First-principles data

When monoclinic Ni4Au (C2/m) is calculated with EAM (force field), the atomic volume is 12.2 Å³ per atom. As measured, AlN (P63mc) has a volume of 10.43 Å³/atom (diffraction). We ran PET-OMAD-S (machine-learned potential) on rock-salt aluminum nitride and found that its atomic volume is 8.3 Å³ per atom. We ran PBEsol on orthorhombic ScMoB2 (Amm2) and found that its atomic volume is 11.2 Å³ per atom. When Y2N (I41/amd) is calculated with r²SCAN, the atomic volume is 20.8 Å³ per atom.